Simulation summary

Formula  Symmetry  Case  Functional  Remark  Result  experimental value
stannite Cu2CdGeSe4  I-42m  +2.4% uniaxial strain along [110], other dimensions held  r²SCAN  -  energy relative to the unstrained cell 4.105 meV/atom; uniaxial stress, positive in tension 2.458 GPa  -
Ni8Si  No. 139  -  PBEsol+DMFT  -  calculated band gap 0.0 eV  -
WSi  No. 198  uniaxial [111] strain of +1.5%  PET-MAD-S 1.6 (machine-learned potential)  -  volume 14 Å³ per atom  -
Sc2W2BC2  P1  -  HSE03  -  calculated band gap 0.0 eV  -
ZrPt4Au4  No. 139  -  EAM (force field)  -  volume 17 Å³ per atom  -
ScInS2  No. 194  +1% (10-10) biaxial strain, out-of-plane dimension fixed  GGA-PBEsol  doubtful  mean electron mass 0.39 electron masses  -
Zr2Pt2GaAl  No. 187  -  PET-OMat-S (machine-learned potential)  -  shear modulus (Hill average) 50.34 GPa; Young's modulus (Hill average) 135.3 GPa; elastic constant C11 267.7 GPa; elastic constant C12 124.3 GPa; elastic constant C13 102.9 GPa; elastic constant C33 158.6 GPa  -
Sn4SSeTe2  No. 123  -  SevenNet-l3i5 (machine-learned potential)  -  energy of formation -0.3 eV per atom  -
Fe5Ni6Al  Immm  -0.75% uniaxial strain along [001]  PET-OMat-S (machine-learned potential)  -  volume 11 Å³ per atom  -
MnSi6  No. 63  at the lattice parameters of MnAl6  GGA-PBEsol  -  calculated band gap 0.0 eV  -
Sr2CoZnO2S2  No. 156  at the lattice parameters of Sr2CoZnO2Se2  r²SCAN  -  largest spin moment on one atom 2.518 μB  -
MnS6F2  C2/m  spins ferromagnetic  BEEF-vdW  -  largest spin moment on one atom 4.513 μB  -
Ca2Ta2O7  Fd-3m  +0.5% uniaxial strain along [110]  PET-OMAD-S (machine-learned potential)  -  volume 13 Å³ per atom  unstrained Ca2Ta2O7 (Fd-3m): volume = 12.67 Å³/atom (diffraction)
PdO2F5  P1  -  DFT-LDA  -  density of states within about 0.2 eV of the Fermi level 0.601 states/eV per atom  -
Ti2Co3Ge  No. 194  -  GGA-PBEsol  -  bulk modulus 213 GPa  -
Ta3W2Mo3  No. 47  -  MACE-MPA-0 (machine-learned potential)  -  bulk modulus 302 GPa  -
V3Zn  Pm-3m  on the lattice of V3Ag  AM05  -  density of states within about 0.2 eV of the Fermi level 1.472 states/eV per atom; mean Fermi velocity 2.336 10⁵ m/s; spin polarisation near the Fermi level -4.67 %; largest spin moment on one atom 0.271 μB  -
MgSnP2O8  No. 12  (010) in-plane biaxial strain of -0.5%  r²SCAN  -  volume 11 Å³ per atom  -
Cs2Rh2NiS4  Cm  -  PBEsol+DMFT  -  largest lasting moment of a d shell in the paramagnet 0.265 μB; largest instantaneous moment of a d shell 1.236 μB  -
bismuth sulfide (Bi2S3)  No. 56  (001) in-plane biaxial strain of +2.4%  HSE  -  calculated band gap 2.5 eV  unstrained Bi2S3 (Pnma): band gap = 1.3 eV (direct)
Ti3MoGe2  P-3m1  -  GGA-PBEsol  -  energy of formation -0.6 eV per atom  -
magnesium orthotitanate (Mg2TiO4)  No. 164  at the lattice parameters of Mg2SiO4  BLYP  doubtful  mean electron mass 0.87 electron masses  -
Nb3Pt3Ge2Si  No. 189  -  rVV10  doubtful: it includes the strain energy of another functional's geometry  energy of formation -0.4 eV per atom  -
Ca3SnO5  No. 140  -  DFT-LDA  -  hole mass (harmonic mean over directions) 1.663 m_e  -
Hf3SSeTe4  No. 156  (0001) in-plane biaxial strain of +0.8%  rev-vdW-DF2  -  volume 28 Å³ per atom  -
LaZrPd6  No. 123  -  AM05  -  density of states within about 0.2 eV of the Fermi level 0.184 states/eV per atom  -
SnZnSe2  -  two-dimensional structure, strained +1.2% along both in-plane axes  r²SCAN  doubtful  electron affinity 4.0 eV  -
GaIn3AlN5  R3m  -1.5% uniaxial strain along [11-20]  HSE  -  mean transverse strain 0.417 %  -
Ti2Nb2MoNi  No. 99  (110) in-plane biaxial strain of -1.5%  HISS  -  calculated band gap 0.0 eV  -
Au2Ag6Bi  No. 71  pressurized to 1.5 GPa  AM05  doubtful: the k-mesh, or the interpolation on it, may be too coarse  density of states within about 0.2 eV of the Fermi level 0.256 states/eV per atom  -
NaBaHgBi  No. 216  (111) in-plane biaxial strain of +1%  GW (G0W0@r2SCAN)  -  calculated smallest direct gap 1.205 eV  -
RhPd4Zn5  No. 123  uniaxial [001] strain of +1%  vdW-DF2  -  calculated band gap 0.0 eV  -